Calculated properties

Crystal & Space group & Theory & Formation energy [eV/atom] & measured \\
\hline
Na2GaF5 & Cmcm & r²SCAN & -3.0 & - \\
RuLa6I10 & P-1, #2 & r2SCAN+rVV10 & -1.5 & - \\
CoAl3O6 & Ia-3 & HSE06 & -2.7 & - \\
Al3Cu2Sr & P6/mmm, #191 & r²SCAN & -0.3 & - \\
Cd3Sb2I6 & P-3m1, #164 & r2SCAN+rVV10 & -0.6 & - \\
Pt9Rh3Hf4 & Pm-3m, #221 & r²SCAN & -1.1 & - \\
AgThPO & P4/nmm, #129 & r²SCAN & -2.1 & - \\
Th2YC6 & C2/c, #15 & PBEsol & -0.2 & - \\
AlIn19Sb4As16 & P1, #1 & HSE06 & -0.3 & - \\
Al2PdNiSi2 & P-4m2, #115 & r²SCAN & -0.5 & - \\
GaFe8 & C2/m, #12 & r²SCAN & -0.1 & - \\
RuTbAsO & P4/nmm, #129 & r²SCAN & -2.1 & - \\
Ir2MnW & P4/mmm, #123 & r²SCAN & -0.4 & - \\
TiNiBi4PbBaSi12O36 & P312, #149 & r²SCAN & -2.6 & - \\
ZrBi3 & I4/mcm & r2SCAN+D4 & -0.1 & - \\
GdNaRb2H6 & Fm-3m, #225 & r²SCAN & -0.3 & - \\
CoPt & Pmma & r²SCAN & -0.1 & CoPt (P4/mmm): formation enthalpy = -25 kJ/mol (thermochemical compilation) \\
Cs2CdHfS4 & Fddd & r2SCAN+rVV10 & -1.5 & - \\
TaSn2Ba3KO10 & I4mm, #107 & r²SCAN & -2.7 & - \\
ZrSiTe & P4/nmm & r²SCAN & -0.9 & - \\
In2ZnGeN4 & P-42m, #111 & r2SCAN+rVV10 & -0.2 & - \\
Os2HfSc & Fm-3m, #225 & r²SCAN & -0.6 & - \\
HgTe2 & P3221 & HSEsol & -0.1 & - \\
MoN2 & P-6m2, #187 & r²SCAN & -0.4 & - \\
Ca12Si3O20H4 & P-4, #81 & r²SCAN & -2.9 & - \\
La3Se4 & I-43d, #220 & r²SCAN & -2.3 & formation enthalpy = -1340 kJ/mol (298 K) \\
Au5K & P6/mmm, #191 & r²SCAN & -0.2 & - \\
KW6Te8 & R-3 & r²SCAN & -0.2 & - \\
Cd4Cs5As2Te2I3 & P4/mmm, #123 & r2SCAN+rVV10 & -1.1 & - \\
Si39C41 & Cm & HSE06 & -0.2 & - \\
AlZnPSe & R3m, #160 & r2SCAN+rVV10 & -0.8 & - \\
Nb3CsO6 & R-3, #148 & r2SCAN+rVV10 & -2.6 & - \\